Formula, Symmetry, Functional, Mean atomic volume [A^3/atom], measured
ordered W0.5Mo0.5N, No. 26, DFT-r2SCAN, 10.1, -
NaCl-type indium antimonide, -, DFT-PBE, 29.4, InSb (F-43m): volume 34.12 Å³/atom (diffraction)